- W$_2$S$_3$Se, free-standing 2D crystal, +1.5% uniaxial strain along a shortest lattice vector, other dimensions held: PBE0@PBE theoretical direct band gap 3.006 eV
- Be4Se3S [P-43m]: GFN1-xTB (tight binding) volume per atom 16.4 A^3/atom
- AlGaHfMoO$_8$ [Cm], -2.4% biaxial strain in the (010) plane: GGA-PBEsol (remark: doubtful) CBM effective mass 1.48 m_e
- CaI$_2$ [Pnnm], +1.6% uniaxial strain along [010]: PET-MAD-S 1.6 (machine-learned potential) volume per atom 41.6 A^3/atom
- Ge5SSe2Te2 [P1], Cm order with 0% unlike pairs: SevenNet-l3i5 (machine-learned potential) volume per atom 25.8 A^3/atom
- Ba$_3$Sn$_2$TiO$_9$ [P4/mmm]: MACE-MPA-0 (machine-learned potential) elastic constant C$_{44}$ 88.28 GPa, Poisson's ratio (Hill) 0.243, longitudinal wave speed c$_L$ in a polycrystal 6.246 km s⁻¹, v$_t$ (polycrystal) 3.639 km s⁻¹, Θ$_D$ (elastic) 497.4 K
- Mg$_2$Cd$_2$Se$_3$Te [Cm], +2.4% biaxial strain in the (001) plane: GGA-PBE maximum first-shell bond length around magnesium 2.834 Å, out-of-plane strain ε$_⊥$ for the (001) orientation -2.926 %
- WMo [Cmme], -2% biaxial strain in the (010) plane: EAM (force field) volume per atom 15.4 A^3/atom
- Ge$_3$Si$_2$C [I$\bar{4}$m2]: GGA-PBE G$_H$ 65.33 GPa, modulus of elasticity (Hill average) 157.9 GPa, elastic constant C$_{11}$ 178.6 GPa, elastic constant C$_{12}$ 34.67 GPa, elastic constant C$_{13}$ 55.53 GPa, elastic constant C$_{33}$ 164.6 GPa
- MnFe5Se6 [P-3m1]: MACE-MPA-0 (machine-learned potential) G$_H$ 35.45 GPa, modulus of elasticity (Hill average) 88.82 GPa, elastic constant C$_{11}$ 109.4 GPa, elastic constant C$_{12}$ 40.78 GPa, elastic constant C$_{13}$ 38.31 GPa, elastic constant C$_{33}$ 88.21 GPa
- CdZnO$_2$ [P$\bar{4}$m2]: DFT-LDA (remark: doubtful: it includes the strain energy of another functional's geometry) E$_{form}$ -1.36 eV atom⁻¹
- MnP-type PdGe [Pnma], +3.6% shear strain between [100] and [001]: r²SCAN DOS within ~0.2 eV of E$_F$ 0.248 states/eV per atom
- GaAl$_3$As$_3$P [R3m]: GGA-PBEsol direction-averaged hole mass m$_h$ (harmonic mean) 0.207 m_e, G$_H$ 41.96 GPa, modulus of elasticity (Hill average) 106.1 GPa, elastic constant C$_{11}$ 139.4 GPa, elastic constant C$_{12}$ 47.54 GPa
- ZrVTi$_2$Ge$_2$Si$_6$ [C2]: DFT-LDA (remark: doubtful: the average over energy may be far from the value at the Fermi level itself, and can even change the other way) DOS within ~0.4 eV of E$_F$ 0.321 states/eV per atom
- Ga$_4$PAs$_3$ [Amm2]: PBEsol0 theoretical direct band gap 1.726 eV [observed: Ga4PAs3 (alloy, F-43m): band gap 1.72 eV (film, photoluminescence)]
- GaTe, free-standing 2D crystal: GGA-PBEsol mean in-plane stiffness (2D Young's modulus) 58.67 N/m